DFT results

With r2SCAN meta-GGA, we obtain for Rb6W2MoO12 [Fddd, #70] a formation energy per atom of -2.32 eV per atom.

Calculations on HoPd2Si2 [I4/mmm, #139] with r2SCAN meta-GGA yield a formation energy per atom of -0.97 eV per atom.

Calculations on NbReSi [P-62m, #189] with DFT (PBEsol) yield a formation energy per atom of -0.55 eV per atom.

Calculations on CuCrO2 [I4_1/amd, #141] with r2SCAN+U yield a formation energy per atom of -1.50 eV per atom. When CuCrO2 (delafossite 3R, R-3m) is measured, the formation enthalpy is -670.8 kJ/mol (powder, 298 K, third-law analysis of literature emf data with measured heat capacity).

Calculations on K2MgP [P4/nmm, #129] with r2SCAN+rVV10 yield a formation energy per atom of -0.55 eV per atom.

With r2SCAN meta-GGA, we obtain for V4AuAlC2 [P-6m2] a formation energy per atom of -0.52 eV per atom.

Calculations on Ca3Rh2Cd4 [P-62m, #189] with r2SCAN meta-GGA yield a formation energy per atom of -0.34 eV per atom.

With r2SCAN meta-GGA, we obtain for Li2PoO3 [P-1] (no spin) a formation energy per atom of -1.56 eV per atom.

Calculations on La3AlCl2 [P4/mmm, #123] with r2SCAN+rVV10 yield a formation energy per atom of -1.22 eV per atom.

Calculations on KSbCl6 [C2/c, #15] with r2SCAN+rVV10 yield a formation energy per atom of -1.34 eV per atom.

Calculations on Ga [R-3m, #166] with r2SCAN+rVV10 yield a formation energy per atom of 0.09 eV per atom.

Calculations on CuAl2SbSe2 [Cmc2_1, #36] with r2SCAN meta-GGA yield a formation energy per atom of -0.54 eV per atom.

Calculations on Ca3SbN [R-3m] with r2SCAN meta-GGA yield a formation energy per atom of -1.26 eV per atom.

Calculations on BaAgSb [P6_3/mmc, #194] with r2SCAN+rVV10 yield a formation energy per atom of -0.93 eV per atom.

Calculations on delafossite CuInO2 [R-3m, #166] with r2SCAN+rVV10 yield a formation energy per atom of -1.36 eV per atom.

With r2SCAN+D4, we obtain for Li2ZnO2 [P4_2/nmc, #137] a formation energy per atom of -1.85 eV per atom.